Simulation summary

CdZn5O6 in Cm, +2.4% (100) biaxial strain, out-of-plane dimension fixed; revPBE; theoretical energy gap 0.54 eV
Y2SiGeO7 in Cm, -3% [010] uniaxial strain; HSEsol; theoretical energy gap 6.14 eV
HfTaC2 in P-4m2, -1% biaxial strain parallel to (100); vdW-DF; theoretical energy gap 0.00 eV
TiGeO4 in Cmmm; HSE; theoretical energy gap 2.76 eV
YInAlN3 in P3m1, -3% biaxial strain in the (0001) plane, other dimensions held; B3LYP; theoretical energy gap 2.99 eV
Fe2Co2MnNi in P4/mmm, lattice parameters set to Fe2Co2PtNi values; AM05; theoretical energy gap 0.00 eV
HfPtSe4 in P2/m; HSE; theoretical energy gap 0.52 eV
KAgO in I4/mmm; HSE06@PBE; theoretical energy gap 2.97 eV
HfRuBi in P-62m, under 2 GPa; GGA-PBE; theoretical energy gap 0.00 eV
ordered W0.25Mo0.75S2 in Pmm2, sheared by +5.4% between the [100] and [010] axes; r2SCAN+D3(BJ)-ATM+SOC; theoretical energy gap 0.84 eV
ordered Sc0.625Al0.125In0.25N in P2; HSE; theoretical energy gap 2.52 eV
Ba2SnTiO6 in Amm2, +0.5% biaxial strain parallel to (001); GGA-PBEsol; theoretical energy gap 2.12 eV
SnSbBr in P3m1; r2SCAN+D3(BJ); theoretical energy gap 0.00 eV
Ge3Sn in P-4m2, -1% biaxial strain in the (100) plane; rSCAN; theoretical energy gap 0.00 eV
ordered GeS0.25Se0.75 in P4/mmm; WC; theoretical energy gap 0.00 eV [experiment: GeS0.25Se0.75 (alloy, Pnma): band gap 1.27 eV (nanostructure, diffuse reflectance)]
YGaAlN3 in Cm; GGA-PBE; theoretical energy gap 2.43 eV
cubic perovskite caesium cadmium fluoride in Pm-3m, +1.2% [001] uniaxial strain; GGA-PBEsol; theoretical energy gap 3.14 eV
ordered Mg0.5Zn0.5SnO3 in R3, under 6 GPa; GGA-PBEsol; theoretical energy gap 2.07 eV
magnesium aluminium oxide spinel; GGA-PBEsol; theoretical energy gap 5.22 eV
Ge2BiGaTe5 in P3m1, 20% unlike-species pairs, P3m1 ordering; SCAN; theoretical energy gap 0.00 eV
HfZrS2Se2 in Pm; HSE06@PBE; theoretical energy gap 1.26 eV
Bi2TiAlO6 in Amm2, +2% [010] uniaxial strain; GGA-PBEsol; theoretical energy gap 0.00 eV
LuLiH2F2 in R3m; DFT-LDA; theoretical energy gap 3.56 eV
ordered W0.5Mo0.5Te2, two-dimensional structure, isotropic in-plane strain of +2.4%; HSE03; theoretical energy gap 1.27 eV